Formula; Symmetry; Functional; Result; measured
Ag2MoO5; C2/c; DFT-HSE06; calculated VBM–CBM gap 0.97 eV; -
SrCaGe2; Pmc21; DFT-r2SCAN; E_f -0.71 eV per atom; -
C3H2F3N; P212121; r2SCAN+rVV10 shifted to the HSE06 gap; "refractive index for 589 nm light polarised parallel to the a-axis 1.44; refractive index nb at 589 nm 1.45; refractive index nc at 589 nm 1.59"; -
AgTaF6; P-31c; DFT-r2SCAN; volume per atom 16.3 Å³ per atom; AgTaF6 (P42/mcm): volume = 14.98 Å³/atom (diffraction)